Calculated properties

| crystal | symmetry | case | method | V/N [A^3/atom] | expt. |
|---|---|---|---|---|---|
| Ga1 Li1 S1 Se1 | I2_12_12_1 | (010) in-plane biaxial strain of -1% | hybrid DFT (HSE06) | 21.4 | - |
| rock-salt magnesium selenide | Fm-3m | - | DFT (r2SCAN) | 20.4 | - |
| calcium sulphide | P6_3/mmc | under uniaxial strain of -0.5% in the [11-20] direction | MACE-MPA-0 (machine-learned potential) | 23.7 | unstrained CaS (Fm-3m): volume 23.03 Å³/atom (diffraction) |
| Cs2SnClBr5 | I4mm | - | DFT (PBEsol) | 34.5 | - |
| Nb5 Ti1 | C2/m | - | DFT (r2SCAN) | 17.9 | - |
| K1 Mg4 Sb3 | R-3m | - | MACE-MPA-0+D3(BJ) (machine-learned potential) | 28.9 | - |
| CoPd5 | P-62m | +2.25% biaxial strain in the (10-10) plane | PET-OMat-S (machine-learned potential) | 15.1 | - |
| Au2 Mo1 Ru2 Ta1 | Amm2 | - | MACE-MPA-0 (machine-learned potential) | 16.1 | - |
| Ag1 La1 Sn1 Sr1 | F-43m | - | DFT (r2SCAN) | 30.3 | - |
| Al1 Cu1 | P6/mmm | under uniaxial strain of -2.4% in the [1-100] direction | hybrid DFT (HSE06) | 15.0 | unstrained Al1 Cu1 (C2/m): volume 14.03 Å³/atom (diffraction) |
| Br2 Cl2 Hg1 Na2 | Cmmm | - | PET-OMAD-S+D3(BJ) (machine-learned potential) | 24.7 | - |
| Ba1 Be1 H1 Sb1 | P3m1 | - | DFT (r2SCAN) | 21.4 | - |